Computed values

hybrid DFT (HSE06) run on Li2In2GeSe6 [Cc] finished: calculated energy gap = 2.18 eV [measured: band gap = 2.3 eV (powder)]
r²SCAN+D3 run on rock-salt CaO finished: TO phonon frequency at Γ = 293 cm^-1 [measured: zone-centre TO phonon = 295 cm⁻¹]
r²SCANh run on ZrNiSn half-Heusler finished: elastic stiffness constant C33 = 265 GPa, elastic stiffness constant C44 = 76.7 GPa, elastic stiffness constant C66 = 76.7 GPa
DFT (PBEsol) run on β-K2CrO4 finished: highest zone-center phonon frequency with LO-TO splitting = 977 cm^-1
revPBE run on Ni3B [Pnma] finished: unit cell dimension a = 5.215 angstrom, unit cell dimension b = 6.680 angstrom, cell parameter along the c axis = 4.421 angstrom [measured: a = 5.227, b = 6.613, c = 4.39 Å (powder XRD, on the paper's own axes)]
DFT (r2SCAN) run on cubic BaZrO3 finished: highest zone-center phonon frequency with LO-TO splitting = 692 cm^-1
optB86b-vdW run on NaCl-type NaH finished: volume per atom = 13.9 A^3/atom [measured: volume = 14.53 Å³/atom (diffraction)]
revPBE+D3 run on orthorhombic In4 Se3 [Pnnm] finished: E_f = -0.41 eV atom⁻¹
DFT-LDA run on orthorhombic CuGeO3 finished: E_f = -1.41 eV atom⁻¹
PBE0 run on 1T-ZrS2, on the r2SCAN+rVV10 structure finished: calculated E_g^dir = 3.07 eV
r²SCAN+D4 run on BaIrO3 [Pm-3m] (remark: in its own antiferromagnetic order) finished: magnetic moment per atom = 0.00 Bohr magnetons per atom [measured: BaIrO3 (9R, C2/m): saturation moment per atom = 0.006 μB (single crystal, weak ferromagnetism, approximate, below Tc)]
vdW-DF2 run on chalcopyrite TlCuSe2 finished: calculated energy gap = 0.00 eV
vdW-DF3-opt2 run on monoclinic Bi7 F11 O5 [C2] finished: calculated energy gap = 3.90 eV [measured: band gap = 4.05 eV (UV-vis diffuse reflectance)]
vdW-DF2 run on monoclinic Cl3 Ta1 [C2/m] finished: calculated energy gap = 0.31 eV
DFT (r2SCAN) run on Mn5Si3-type Y5Si3 finished: E_f = -0.78 eV atom⁻¹
GLLB-SC run on orthorhombic Al2 Be1 O4 [Pnma], on the r2SCAN structure finished: calculated energy gap = 10.02 eV [measured: band gap = 9.0 eV (approximate value)]